Calculated properties

formula	symmetry	case	functional	result	expt.
chalcopyrite ZnSnP2	I-42d	-	PBEsol	lowest q = 0 optical phonon frequency ν_opt (minus sign if imaginary) 79.63 cm-1	-
ScZrRh2	P4/mmm	-	HSE06	lowest q = 0 optical phonon frequency ν_opt (minus sign if imaginary) 94.66 cm-1	-
Y2RhNi	P4/mmm	-	PBEsol	lowest q = 0 optical phonon frequency ν_opt (minus sign if imaginary) 87.95 cm-1	-
At6 F3 La1 Lu2	Cm, no. 8	-	PET-MAD-S 1.6+D3(BJ) (machine-learned potential)	lowest q = 0 optical phonon frequency ν_opt (minus sign if imaginary) 48.50 cm-1	-
ordered Sn₀.₄Ge₀.₆S₀.₄Se₀.₆	R3m, no. 160	pressurized to 2 GPa	PET-MAD-S 1.6 (machine-learned potential)	lowest q = 0 optical phonon frequency ν_opt (minus sign if imaginary) 42.48 cm-1	-
fluorite-type PtGa₂	Fm3̄m, no. 225	+1% axial strain in the [001] direction	PBEsol	lowest q = 0 optical phonon frequency ν_opt (minus sign if imaginary) 165.3 cm-1; basal-plane resistivity due to electron-phonon scattering at room temperature 11.48 μΩ·cm; phonon-limited electrical resistivity ρ_c at room temperature 10.92 μΩ·cm; electron-phonon coupling constant λ 0.673; electron MFP at room temperature 7.644 nm	unstrained PtGa2 (Fm-3m): resistivity 19.05 μΩ cm (single crystal, 293 K, four-probe)
Ag1 Cd1 La1 Sb2	P3m1, no. 156	-	LDA	lowest q = 0 optical phonon frequency ν_opt (minus sign if imaginary) 42.61 cm-1	-
Ga1 Zn2 Zr1	I4/mmm, no. 139	at the lattice parameters of ZrGaAl₂	HSE06	lowest q = 0 optical phonon frequency ν_opt (minus sign if imaginary) 41.96 cm-1	-
tantalum monoxide	R3̄m, no. 166	-	PBEsol	lowest q = 0 optical phonon frequency ν_opt (minus sign if imaginary) 165.0 cm-1	-
In1 Ti2 W1	P4/mmm, no. 123	-	PET-OMat-S (machine-learned potential)	lowest q = 0 optical phonon frequency ν_opt (minus sign if imaginary) 115.4 cm-1	-
MnNi7	Fm-3m	-	SevenNet-0 (machine-learned potential)	lowest q = 0 optical phonon frequency ν_opt (minus sign if imaginary) 141.5 cm-1	-
B3 N2 P1	I4̄m2, no. 119	pressurized to 12 GPa	r2SCAN	lowest q = 0 optical phonon frequency ν_opt (minus sign if imaginary) 370.2 cm-1	-
ordered PbGe₀.₅Sn₀.₅	P3m1, no. 156	ε_biax = -2.4% in the (0001) plane, all other strains zero	PET-OMat-S (machine-learned potential)	lowest q = 0 optical phonon frequency ν_opt (minus sign if imaginary) 10.87 cm-1	-
Cd5HgSe4Te2	P3m1	+4.5% uniaxial strain along [11-20], other dimensions held	MACE-MPA-0+D3(BJ) (machine-learned potential)	lowest q = 0 optical phonon frequency ν_opt (minus sign if imaginary) 17.65 cm-1	-
Al1 Cu1 Mg1	Imma, no. 74	pressurized to 10 GPa	PET-OMAD-S (machine-learned potential)	lowest q = 0 optical phonon frequency ν_opt (minus sign if imaginary) 101.8 cm-1	-
Ag2 Ba1 F8 Ti1	P2/m, no. 10	-	r2SCAN	lowest q = 0 optical phonon frequency ν_opt (minus sign if imaginary) 42.17 cm-1; average high-frequency dielectric constant 2.754; long-wavelength index of refraction (isotropic average) 1.660	-
Al1 As1 N2 Zr4	P6̄m2, no. 187	-	PBEsol	lowest q = 0 optical phonon frequency ν_opt (minus sign if imaginary) 92.95 cm-1; basal-plane resistivity due to electron-phonon scattering at room temperature 36.36 μΩ·cm; phonon-limited electrical resistivity ρ_c at room temperature 48.73 μΩ·cm; electron-phonon coupling constant λ 0.338; electron MFP at room temperature 7.209 nm	-
calcium pyroantimonate	C2/m, no. 12	-	r2SCAN+D3(BJ)	lowest q = 0 optical phonon frequency ν_opt (minus sign if imaginary) 81.22 cm-1; average high-frequency dielectric constant 3.118; long-wavelength index of refraction (isotropic average) 1.766	-
LaMnFeSi2	I-4m2	-	PET-OMat-S (machine-learned potential)	lowest q = 0 optical phonon frequency ν_opt (minus sign if imaginary) 147.0 cm-1	-
O1 Se5 Zn6	Pm, no. 6	-	PBEsol	lowest q = 0 optical phonon frequency ν_opt (minus sign if imaginary) -53.46 cm-1	-
Ag1 Mg1 Pd1 Zn1	F4̄3m, no. 216	-	PBEsol	lowest q = 0 optical phonon frequency ν_opt (minus sign if imaginary) 108.7 cm-1; electron-phonon coupling constant λ 0.319; electron MFP at room temperature 15.58 nm	-
Cu1 S7 Sn1 Y3	P6₃, no. 173	+2% (0001) biaxial strain	r2SCAN	lowest q = 0 optical phonon frequency ν_opt (minus sign if imaginary) 52.59 cm-1; average high-frequency dielectric constant 7.026; long-wavelength index of refraction (isotropic average) 2.651; n_e − n_o -0.015	-
C2 Nb3 P2 Zr1	P3m1, no. 156	-	PBEsol	lowest q = 0 optical phonon frequency ν_opt (minus sign if imaginary) 125.7 cm-1	-
mercuric fluoride	P3m1, no. 156	-	rVV10	lowest q = 0 optical phonon frequency ν_opt (minus sign if imaginary) 31.43 cm-1	-
Hg1 Mn3 S2 Te2	R3m, no. 160	at the lattice parameters of HgZn₃S₂Te₂	PBEsol	lowest q = 0 optical phonon frequency ν_opt (minus sign if imaginary) 18.70 cm-1	-
LiO	P-6m2	+3% shear strain between [0001] and [11-20]	PBEsol	lowest q = 0 optical phonon frequency ν_opt (minus sign if imaginary) 220.0 cm-1	-
Ba1 I1 Li1 O6 Sr1	R3, no. 146	-	PBEsol	lowest q = 0 optical phonon frequency ν_opt (minus sign if imaginary) 10.59 cm-1; average high-frequency dielectric constant 3.802; long-wavelength index of refraction (isotropic average) 1.950; n_e − n_o -0.001	-
ordered Cd₀.₈Hg₀.₂Se	R3m, no. 160	pressurized to 4 GPa	HSE06	lowest q = 0 optical phonon frequency ν_opt (minus sign if imaginary) 18.21 cm-1	-
As1 B4 P2 Sb1	Amm2, no. 38	pressurized to 7.5 GPa	r2SCAN	lowest q = 0 optical phonon frequency ν_opt (minus sign if imaginary) 118.2 cm-1; orientation-averaged phonon thermal conductivity at room temperature 244.1 W/(m K); average κ_L at room temperature (isotopically pure) 292.5 W/(m K)	-
Se1 Ti2	P6₃/mmc, no. 194	-1.2% (0001) biaxial strain	r2SCAN	lowest q = 0 optical phonon frequency ν_opt (minus sign if imaginary) 99.07 cm-1	-
MgScTiCSn	Pmmm	+1.5% uniaxial strain along [010]	r2SCAN	lowest q = 0 optical phonon frequency ν_opt (minus sign if imaginary) 122.5 cm-1	-
two-layer pseudowollastonite (CaSiO3)	C2/c	-	r2SCAN	lowest q = 0 optical phonon frequency ν_opt (minus sign if imaginary) 77.07 cm-1; average high-frequency dielectric constant 2.717; long-wavelength index of refraction (isotropic average) 1.648	refractive index 1.615 (α, pseudowollastonite)